Crystal, Symmetry, System, Theory, Remark, Result, measured
Sc4AuAg3, P4/mmm, -, r2SCAN+SOC, -, atomic volume 19.7 Å3/atom, -
orthorhombic Ge2Sn2Si3C, Amm2, -, r2SCAN, -, E_f 0.34 eV/atom, -
hexagonal TaRuCo, P6_3/mmc, at 9 GPa, HSE06, without LO-TO splitting, highest Γ-point phonon frequency 301 cm⁻¹, -
orthorhombic GaAl2N3, Cmc2_1, -, LDA, -, calculated energy gap 3.48 eV, "GaAl2N3 (alloy, P63mc): band gap 4.87 eV (film, optical transmittance and reflectance)"